Computed values

crystal  symmetry  functional  remark  result  expt.
CdI2-type TiCl2  P-3m1  MS2  in its own antiferromagnetic order  magnetic moment per atom 0.00 Bohr magnetons per atom  -
Zr2InC MAX phase  -  r2SCAN+D4  -  elastic tensor component C33 236 GPa; elastic tensor component C44 80.1 GPa; elastic tensor component C66 100 GPa  -
C14 TiCr2  P63/mmc  HSEsol  -  magnetic moment per atom 0.06 Bohr magnetons per atom  -
SrSn2Se4  Fdd2  B3LYP  it relaxed far from the starting structure  a-axis length 22.401 Å; lattice parameter b 21.592 Å; length of lattice vector c 16.193 Å  a = 21.892, b = 21.893, c = 13.547 Å (293 K, diffraction, on the paper's own axes)